Simulation summary

formula & space group & functional & atomic volume [Å3/atom] & measured \\
\hline
MgCu2Si2 & #139 & GGA-PBEsol & 14.8 & - \\
Ta32Se5S8 & #12 & r2SCAN+rVV10 & 17.6 & - \\
YCuO3 & #115 & r2SCAN+U & 12.1 & - \\
Mg2Ti3O8 & #186 & HSE & 10.8 & - \\
Ba10CuB5N12 & C2/m & r²SCAN & 19.9 & - \\
SrY2Al2Ge2Te3 & #8 & r2SCAN+rVV10 & 28.5 & - \\
ordered BSe0.5S0.5 & #160 & HSE06+D3 & 14.3 & - \\
Cs2ZnTe2 & P42/mcm & r2SCAN+rVV10 & 41.5 & - \\
Ca8Ni15SiO24(O2)8 & #6 & r2SCANh & 12.7 & - \\
Mg3AlV8O16 & P-4m2 & r²SCAN & 10.4 & - \\
LiCu2PS4 & #31 & r²SCAN & 19.0 & - \\
Ca4HfP2Se3 & #166 & r2SCAN+rVV10 & 23.5 & - \\
Cd11Zn12BO23N & R3 & B3LYP & 13.8 & - \\
Ca4TiN4 & P-1 & r2SCANh & 15.6 & volume = 15.77 Å³/atom (diffraction) \\
rocksalt magnesium telluride & - & r²SCAN & 26.3 & MgTe (P63mc): volume = 33.00 Å³/atom (diffraction) \\
MoRe16OsAs42 & Cm & r2SCAN+rVV10 & 16.9 & - \\
Ti3MoTe3O2F16 & #1 & r2SCAN+rVV10 & 15.9 & - \\
ordered MgSe0.5S0.5 & #166 & r²SCAN & 18.9 & - \\
Fe6GeSb3 & R3m & r²SCAN & 16.2 & - \\
Ir3AlSi3 & P41 & GGA-PBEsol & 14.8 & - \\
titanium(IV) telluride & #165 & r2SCAN+rVV10 & 29.0 & TiTe2 (P-3m1): volume = 26.76 Å³/atom (diffraction) \\
WAs2O7 & P21/c & r²SCAN & 14.3 & - \\
GaHfN2 & #156 & r²SCAN & 12.0 & - \\
La7RhTi7NbSb8O48 & P3 & r²SCAN & 13.4 & - \\